Computed values

When SnCu2Y2 [Cmmm] is calculated with r2SCAN, from the Fermi surface, the average plasma frequency is 4.17 eV. When the (130) surface of MnAsS3 [C2/m] is calculated with r2SCAN+rVV10 (remark: perhaps lowered by a distortion), the γ_surf is 0.4 J m-2. When W16YbBa7O48 [Cm] is calculated with r2SCAN+U, the V/N is 15 Å3/atom. When orthorhombic Cu2GeSe3 [Imm2] is calculated with r2SCAN+rVV10, the V/N is 21 Å3/atom. Experimentally, Cu2GeSe3 (Cc) has a volume of 21.48 Å³/atom (293 K, diffraction). When a neutral Cd vacancy defect (Vac_Cd) in GaCdAgTe3 [I-42d] is calculated with r2SCAN+rVV10, the net moment change per monovacancy (ΔM_vac) is 0.00 Bohr magnetons. We ran r2SCAN on Al32B [Pm-3m] (spin polarization neglected) and found that its V/N is 16 Å3/atom. When α-NiS [P63/mmc] is calculated with r2SCAN, the maximum atomic magnetic moment μ_max is 1.21 Bohr magnetons, the Js is 0.00 T and the energy by which FM order is favored over the best competing order is -272 meV per magnetic atom. Experimentally, it has an ordered moment of 1.5 μB (B8 (NiAs type), for Ni, at 0 K). We ran r2SCAN on Na3W4O12 [Im-3] and found that its ΔEf is -2.3 eV atom⁻¹. When La at the Ba position (La_Ba) in Sn3Ba4O10 [Cmce] is calculated with the study of a defect in HSE06 (with r2SCAN's lattice and size correction), the HSE06 donor charge transition level below the conduction band minimum is 0.82 eV, the EA − E_VBM of the defect (HSE06) is 3.91 eV and the HSE06-calculated depth ΔE of the deepest defect level from the closer of Ec and Ev is 0.82 eV. When Ga4Ca3O9 [Cmm2] is calculated with r2SCAN, the calculated band gap is 3.4 eV. We ran r2SCAN on the Zn2Zr4S(20-3) surface [C2/m] and found that its γ_surf is 1.5 J m-2. We ran r2SCAN on Y3Au7Si4 [C2/m] and found that its G-modulus is 45 GPa and its Young's modulus of elasticity is 121 GPa.